| formula | symmetry | system | method | remark | result | expt. |
|---|---|---|---|---|---|---|
| tetragonal HfSi4C5(100) surface | I-4 | 10.6-Å-thick slab | SevenNet-0 (machine-learned potential) | - | surface energy 3.36 J/m2 | - |
| Pt3Se5S | R3 | sheet, 3 layers | LDA | doubtful | vacuum work function 5.17 eV | - |
| tetragonal ordered Bi2Zn0.5Cd0.5S4 | I-4 | - | GLLB-SC | - | calculated band-gap energy 2.27 eV | - |
| orthorhombic SnGeSi4 | Imm2 | - | LDA | - | directionally averaged hole effective mass (harmonic mean) 0.157 mₑ | - |
| trigonal TiW2(0001) surface | P-3m1 | 8.2-Å-thick slab | PBEsol | - | surface energy 3.92 J/m2 | - |
| NbSe2 | P63/mmc | sheet, 1 layer | PBE+D3(BJ) | - | vacuum work function 5.49 eV | NbSe2 (P63/mmc): work function = 5.9 eV |
| titanium(IV) oxide(B) | - | (100) slab, 5.8-Å-thick slab | revPBE | - | valence band maximum below the vacuum level 7.81 eV | TiO2 (phase not stated): ionisation energy = 7.3 eV |
| MgZnO2 | R3m | (11-20) surface, 6.5 Å film | PBE | - | average nearest-neighbor distance 1.922 Å; slab thickness between the outermost nuclei 4.933 Å; shortest interatomic distance d_min 1.868 Å | - |
| Ge3Si5 | Cmm2 | neutral Ge vacancy (next to 1 Ge and 3 Si), 32-atom cell, Ge-rich | PET-OMat-S (machine-learned potential) | - | ΔE_f 3.22 eV | - |
| tetragonal KCuMnS2 | I-4m2 | - | PBEsol | - | net magnetic moment μ 1.00 μB/atom | - |
| HfSn | - | (11-20) film, about 8 Å thick, with Rh for the outermost Hf | PBEsol | - | D(E) averaged from about 0.2 eV below to about 0.2 eV above E_F 0.587 states/eV per atom | - |
| trigonal HfPt2S6 | P-31m | two-dimensional crystal, thickness 1 layer | rVV10 | - | calculated min. direct gap 1.568 eV | - |
| tetragonal LaNbO4 (lanthanum orthoniobate) | I4_1/a | (001) slab, 8.8-Å-thick slab | r2SCAN | - | valence band maximum below the vacuum level 7.19 eV | - |
| rhombohedral perovskite barium metatitanate | - | Sn_{Ti}, -3% (0001) epitaxial strain, dopant fraction 1/7 | PBE | doubtful: it includes the strain energy of another functional's geometry | energy of substitution 5.81 eV | - |
| NbP | I41md | (110) surface, 8.2 Å film | revPBE | doubtful: the gap is so narrow that the bands may be crossed or inverted | calculated min. direct gap 0.214 eV | - |
| orthorhombic TaIrSi(010) surface | Pnma | 5.7-Å-thick slab | optB88-vdW | - | vacuum work function 5.03 eV | - |